MACE-MPA-0+D3(BJ) (machine-learned potential) run on CdSb (cadmium antimonide) (space group Pbca), biaxially strained by -0.75% in the (001) plane finished: cell volume per atom = 28.6 A^3/atom; vs experiment: unstrained CdSb (Pbca): volume 28.46 Å³/atom (diffraction)
PET-OMAD-S+D3(BJ) (machine-learned potential) run on ScTaO4 (scandium tantalate) (space group P-4m2), at 5 GPa finished: cell volume per atom = 9.9 A^3/atom
MACE-MPA-0+D3(BJ) (machine-learned potential) run on ordered MoSe1.5Te0.5 (space group Imm2), biaxially strained by -1.5% in the (010) plane finished: cell volume per atom = 21.0 A^3/atom
PET-OMAD-S (machine-learned potential) run on MoVN2 (space group P4/mmm) finished: cell volume per atom = 9.2 A^3/atom
PBE run on AuNbCSn (space group P3m1), at 0.5 GPa (remark: doubtful) finished: cell volume per atom = 19.8 A^3/atom
r²SCAN run on MgTaInC (space group P-6m2) finished: cell volume per atom = 16.4 A^3/atom
PBEsol run on ordered MgS0.25Se0.25Te0.5 (space group P-42m) finished: cell volume per atom = 28.5 A^3/atom
PBEsol run on SrLaCuO4 (space group Cmmm) finished: cell volume per atom = 12.9 A^3/atom
r²SCAN run on ordered Sn1.5Ge0.5C (space group P3m1) finished: cell volume per atom = 19.9 A^3/atom
SevenNet-l3i5 (machine-learned potential) run on Ag2Cu2OS (space group Cmm2), uniaxial [100] strain of -2% (remark: doubtful: it relaxed to a cell whose proportions differ from the given one's by over 8%) finished: cell volume per atom = 18.3 A^3/atom
PBEsol run on ordered Sn0.5Ge0.5 (space group P-6m2), biaxially strained by +3% in the (11-20) plane finished: cell volume per atom = 29.8 A^3/atom
r²SCAN run on ordered Si0.5Ge0.5 (space group P-6m2), biaxially strained by -1.6% in the (0001) plane finished: cell volume per atom = 20.7 A^3/atom